Task: estimate the LDA result for RuCo2Cu (C2/m) (remark: not the ground state; doubtful: it includes the strain energy of another functional's geometry).
Answer: formation energy 0.24 eV per atom

Task: estimate the PBEsol result for zinc-blende BP (-1.2% biaxial strain parallel to (110)) (remark: without LO-TO splitting).
Answer: highest-frequency Γ mode without LO–TO splitting 834 cm^-1
Experimentally, unstrained BP (zinc blende, F-43m) has a highest zone-centre phonon of 794 cm⁻¹ (300 K, Raman scattering).

Task: estimate the PBE result for a 2D sheet of InS.
Answer: VBM depth below vacuum 6.18 eV

Task: estimate the PBE+D3(BJ) result for MoWS4 (C2/m).
Answer: direction-averaged hole mass m_h (harmonic mean) 0.686 m_0

Q: What does PBEsol give for HgTe (F-43m)?
A: The volume per atom is 34.6 A^3/atom.
Measurements on it find a volume of 33.85 Å³/atom (diffraction).

Task: estimate the PBE result for TiSiO4 (F-43m).
Answer: K_0 111 GPa

Q: What does LDA give for YSi2TaO8 (I-4m2)?
A: The static relative permittivity is 11.9.

Q: What does GLLB-SC give for a 2D sheet of GaInS2 (with the lattice vectors of InGaSe2)?
A: The conduction-band effective mass is 0.23 m_0.

Task: estimate the PBEsol result for Ta2ScY5O14 (C2/m).
Answer: Sc-site bond length averaged over the 8 nearest neighbours 2.420 angstrom

Task: estimate the PET-MAD-S 1.6 (machine-learned potential) result for Ga2CS (P3m1) ((10-10)-plane biaxial strain: +3.6%, cell clamped out of plane).
Answer: elastic strain energy 25.19 meV per atom and direction-averaged in-plane stress σ_ip (positive for tension) 6.216 GPa

Task: estimate the PBE+D3(BJ) result for 3C-SiC (F-43m).
Answer: volume per atom 10.4 A^3/atom
Measurements on it find a volume of 10.35 Å³/atom (diffraction).

Task: estimate the rVV10 result for PbAs2Se2Te2 (R-3m) (remark: without LO-TO splitting).
Answer: highest-frequency Γ mode without LO–TO splitting 194 cm^-1